When Li₃AgNb₄O₁₂ (R3, rhombohedral) is calculated with r2SCAN+rVV10, the magnetic moment per atom is 0.00 μB per atom.

We ran r2SCAN, of the electrons alone on rocksalt lead telluride (Fm3̄m, cubic) and found that its n is 4.843 and its Δn is 0.000. In experiments on PbTe (Fm-3m), the refractive index is 5.5 (infrared).

We ran HSE06 on Li₆CaMg₂O₆ (R3̄, rhombohedral) and found that its calculated minimum direct band gap is 6.55 eV.

We ran r2SCAN on LiMg₂Pt₃Sb₃ (P3m1, trigonal) and found that its mass density is 9.13 g/cm3, its cohesive energy Ec is 4.04 eV per atom and its total density of states (TDOS) at EF is 0.41 per eV per atom.

We ran PBE on SnNbS2 (R-3m) and found that its mean atomic volume is 21.6 Å^3/atom. In the lab, SnNbS2 (P63/mmc) shows a volume of 20.78 Å³/atom (diffraction).

We ran r2SCAN on Lu₃B₂N₃ (Cmmm, orthorhombic) and found that its mass density is 10.60 g/cm3, its formation energy with respect to competing phases is 33 meV atom⁻¹, its cohesive energy Ec is 6.57 eV per atom and its total density of states (TDOS) at EF is 0.13 per eV per atom.

We ran r2SCAN on AcAl₂ (P6₃/mmc, hexagonal) and found that its total solar absorptance of a smooth, flat surface is 34 %, its quasi-static Q_LSPR (−ε1/ε2) at 250 nm is 1.58, its optical reflectivity at a wavelength of 250 nm is 71 % and its 250 nm reflectivity contrast between light polarizations is 1 points.

We ran PBEsol on Ca₃BN₄ (Pmmm, orthorhombic) and found that its magnetic moment per atom is 0.00 μB per atom.

We ran r2SCAN+rVV10 on SrHgBiSb (I4/mmm) and found that its magnetic moment per atom is 0.00 μB per atom.

When CaGaAl (Pnma) is calculated with r2SCAN, the total solar absorptance of a smooth, flat surface is 43 %, the quasi-static Q_LSPR (−ε1/ε2) at 350 nm is 0.74, the optical reflectivity at a wavelength of 350 nm is 66 %, the visible light transmission (VLT) at 10 nm film thickness is 14 %, the 350 nm reflectivity contrast between light polarizations is 4 points and the plasma frequency anisotropy ωp,mid/ωp,max along the principal axes is 0.94.

We ran r2SCAN on Na₂CuP (Cmcm, orthorhombic) and found that its electronic contribution to the dielectric constant is 8.74, its frequency of the lowest-lying optic mode at the zone centre is 108 cm^-1 and its maximum phonon frequency ω_max at Γ (with NAC) is 396 cm^-1.

When HfNbHS4 (P3m1) is calculated with r2SCAN+D4, the formation energy is -1.30 eV per atom.

When Y₄PdAg₃ (Im3̄m, cubic) is calculated with r2SCAN, the mean atomic volume is 23.2 Å^3/atom.

We ran r2SCAN on Zr₅Ir₃C (P6₃/mcm, hexagonal) and found that its magnetic moment per atom is 0.00 μB per atom.

When Cs2LiSbCl6 (Fm-3m) is calculated with r2SCAN+rVV10, the formation energy is -1.86 eV per atom.

When BaPdGe (P2₁3, cubic) is calculated with r2SCAN, from the optical spectrum, the plasma frequency of the Drude term is 2.13 eV.